Computed values

Formula, Space group, Case, Method, Result, experimental value
Ca3Ru2O7, "Cmc21, #36", -, r2SCAN+U, volume 12.2 Å³/atom, -
ScCo2, "Fd-3m, #227", -, r2SCAN meta-GGA, formation energy -0.28 eV/atom, "formation enthalpy = -97.49 kJ/mol (powder, direct synthesis calorimetry)"
Cu2ZnGeTe2S2, "C2, #5", -, HSE06 hybrid DFT, formation energy -0.41 eV/atom, -
Fe3Pd4Cu, "P4/mmm, #123", -, r2SCAN meta-GGA, shear modulus 65 GPa; Young's modulus 174 GPa, -
NaSbO2, "C2/c, #15", -, r2SCAN meta-GGA, volume 15.5 Å³/atom, -
Ge4AsTe5, "Immm, #71", -, r2SCAN+rVV10, formation energy 0.03 eV/atom, -
MoSbOF9, "P21/c, #14", -, r2SCAN+rVV10, formation energy -2.54 eV/atom, -
PmAg2Cd, "Fm-3m, #225", -, r2SCAN meta-GGA, density 8.97 g/cm³; energy above competing phases 16 meV/atom; states at Fermi level 0.94 per eV per atom, -
Nb2MoO8, "P1, #1", -, HSE06 hybrid DFT, calculated least direct gap 3.81 eV, -
Bi2MgS4, "Fd-3m, #227", H(i), "the study of a defect (r2SCAN+rVV10, against HSE06's band edges)", "defect's formation energy in mid-gap, under the growth that favours it 1.09 eV", -
In3AsSe6, "P-1, #2", -, r2SCAN meta-GGA, electronic permittivity by r2SCAN 8.64, -
MgMoTeO6, "P21212, #18", -, r2SCAN+rVV10, magnetic moment 0.00 μB/atom, -
RbLiZn2O3, P42/mnm, (310) surface, r2SCAN+rVV10, surface energy 0.98 J/m2, -
PbZn12Si5O24, "P1, #1", -, r2SCANh, volume 12.7 Å³/atom, -
CoAl31, "Pm-3m, #221", "(111)-oriented surface, no spin", r2SCAN meta-GGA, surface energy 0.95 J/m2, -
Pt2Bi5, C2/c, (11-1) surface, r2SCAN+rVV10, surface energy 0.71 J/m2, -